Simulation summary

Formula & Space group & Case & measured & Functional & Result \\
\hline
rock-salt YbS & Fm-3m & - & band gap = 1.1 eV & r2SCANh & theoretical band gap 0.10 eV \\
hexagonal YAlO$_3$ & - & geometry: r2SCAN & - & DD-r2SCANH with spin-orbit coupling & theoretical band gap 6.79 eV \\
Magnéli phase Ti$_4$O$_7$ & - & - & volume = 10.59 Å³/atom (diffraction) & r2SCAN0 & volume 10.6 Å³ per atom \\
calcium nitride Ca$_2$N & R$\bar{3}$m, No. 166 & - & - & r2SCAN0 & formation energy -0.84 eV per atom \\